| compound | symmetry | system | functional | remark | result | observed |
|---|---|---|---|---|---|---|
| ScAg2 | I4/mmm | on the lattice of ScCu2 | DFT (PBEsol) | - | DOS near E_F (about ±0.2 eV) 0.327 states/eV per atom; average Fermi velocity 5.635 10⁵ m/s | - |
| WGeSi | Cm | under uniaxial strain of -0.8% in the [001] direction | DFT (PBEsol) | - | unit-cell parameter a 8.637 angstrom; unit-cell parameter b 3.263 angstrom; c 12.54 angstrom; crystallographic density D_x 11.19 g cm⁻³; average nearest-neighbour interatomic distance 2.615 angstrom; shortest W–neighbor distance in the first coordination shell 2.579 angstrom | - |
| GaAlPSb | R3m | under biaxial strain of +3% in the (10-10) plane, other dimensions fixed | DFT (PBEsol) | - | average nearest-neighbour interatomic distance 2.477 angstrom; shortest P–neighbor distance in the first coordination shell 2.415 angstrom; d_max from P to its first coordination shell 2.514 angstrom | - |
| W3TlO9 | P6mm | -3.6% biaxial strain in the (10-10) plane, other dimensions held | DFT (PBEsol) | - | theoretical band gap 0.00 eV | - |
| rutile TiO2 | P42/mnm | +2% uniaxial strain along [001] | DFT (PBEsol) | - | mean transverse strain ε_trans -0.683 % | - |
| ZrHf3Si8 | Cm | - | DFT (PBEsol) | - | volume 16.0 Å³/atom | - |
| Cd2SeS | Pmn21 | +1% biaxial strain in the (001) plane | DFT (PBE) | - | d_max from Se to its first coordination shell 2.688 angstrom; strain perpendicular to the (001) plane -1.414 % | - |
| AlBN2 | P-4m2 | +2% biaxial strain in the (110) plane | hybrid DFT (HSE06) | - | theoretical band gap 4.37 eV | - |
| cubic TiS2 | Fd-3m | - | PBE+D3(BJ) | - | shear modulus (VRH average) 33.81 GPa; VRH Young's modulus 84.40 GPa; C11 87.82 GPa; C12 39.92 GPa; C44 42.59 GPa; isotropic Poisson ratio (VRH) 0.248 | - |
| GeBiSbS4 | I-4m2 | - | DFT (PBEsol) | - | volume 23.0 Å³/atom | - |
| Ge3Sb2Se3Te3 | C2/m | - | DFT (PBE) | - | DOS near E_F (about ±0.4 eV) 0.251 states/eV per atom | - |
| GeSnO2 | Pmm2 | - | rev-vdW-DF2 | - | theoretical direct band gap 0.745 eV | - |
| Bi6Se2Te7 | C2/m | - | rSCAN | - | hole conductivity effective mass (directional harmonic mean) 0.204 m_0 | - |
| RuMn3Te8 | R-3 | - | PET-OMat-S (machine-learned potential) | - | formation energy -0.22 eV/atom | - |
| MoSiC2 | P3m1 | - | DFT (PBEsol) | - | formation energy 0.20 eV/atom | - |
| GaSe | P-6m2 | under uniaxial strain of -1.2% in the [11-20] direction | HSE06@PBE | - | theoretical direct band gap 1.646 eV | unstrained GaSe (2H epsilon layered hexagonal, P-6m2): smallest direct gap = 2.02 eV (300 K, optical absorption) |
| hexagonal ε-NbN | - | initial space group P63/mmc | DFT (PBEsol) | - | volume 10.7 Å³/atom | NbN (Fm-3m): volume = 10.47 Å³/atom (diffraction) |
| cubic BaZrO3 | Pm-3m | +2% uniaxial strain along [111] | HSE06@PBE | - | theoretical direct band gap 5.165 eV | unstrained BaZrO3 (cubic perovskite, Pm-3m): smallest direct gap = 4.86 eV (UV-visible transmittance) |
| GaAlAs2 | Cm | - | revPBE+D3(BJ) | - | theoretical direct band gap 1.353 eV | - |
| KLaSn2O6 | P4/mmm | under biaxial strain of +3% in the (001) plane, other dimensions fixed | SevenNet-l3i5 (machine-learned potential) | - | energy difference ΔE with respect to the unstrained lattice 24.48 meV/atom; mean biaxial stress (tension positive) 8.781 GPa | - |
| Ba2TiMnO6 | Fm-3m | - | DFT (PBEsol) | not the ground state | largest on-site spin moment 2.355 μ_B | - |
| Cu2AlGaO4 | P-3m1 | biaxial ε_∥ = -0.8%, (10-10) plane | DFT (PBE) | - | average electron effective mass 0.53 m_0 | - |
| La5Sb3 | P63/mcm | - | RPBE | doubtful: it includes the strain energy of another functional's geometry | formation energy -1.00 eV/atom | formation enthalpy = -853.7 kJ/mol, or -1.106 eV/atom (300 K, direct-reaction isoperibol calorimetry) |
| Sn3TeSe3S2 | R3 | - | PET-OMAD-S (machine-learned potential) | without LO-TO splitting | highest Γ-point phonon frequency 285 1/cm | - |
| TiMoCoPt | F-43m | - | DFT (PBE) | not the ground state | total magnetic moment per atom 0.18 μB per atom | - |
| MoReTe4 | P-6m2 | at 0.5 GPa | optB86b-vdW | - | total magnetic moment per atom 0.09 μB per atom | - |
| Ba3ZrTi2Se9 | P4mm | biaxial ε_∥ = -1.2%, (100) plane | DFT (PBEsol) | - | c 15.04 angstrom; crystallographic density D_x 5.636 g cm⁻³; average nearest-neighbour interatomic distance 2.684 angstrom; shortest Zr–neighbor distance in the first coordination shell 2.531 angstrom; d_max from Zr to its first coordination shell 2.691 angstrom; strain perpendicular to the (100) plane 1.154 % | - |
| cassiterite (SnO2) | - | - | DFT (PBE) | - | lowest optical phonon frequency at Γ (imaginary shown as negative) 110.1 1/cm | - |
| CuPt-ordered In2PAs | - | - | PBE+D4 | doubtful | shear modulus (VRH average) 26.59 GPa; VRH Young's modulus 69.18 GPa; C11 99.07 GPa; C12 42.91 GPa; C13 32.45 GPa; C33 107.3 GPa | - |
| SiC | P-6m2 | +2% uniaxial strain along [1-100], other dimensions held | GFN1-xTB (tight binding) | doubtful | average electron effective mass 0.85 m_0 | unstrained SiC (6H, P63mc): electron mass = 0.61 m_e |
| Y3TaO7 | Cmcm | - | SevenNet-0 (machine-learned potential) | - | volume 13.5 Å³/atom | Y3TaO7 (C2221): volume = 13.17 Å³/atom (diffraction) |
| CaPbNb2O6 | Amm2 | - | DFT (PBEsol) | - | crystallographic density D_x 6.913 g cm⁻³; average nearest-neighbour interatomic distance 2.128 angstrom; unit-cell parameter a 4.048 angstrom; unit-cell parameter b 7.916 angstrom; c 7.932 angstrom; shortest interatomic distance involving Pb 2.593 angstrom | - |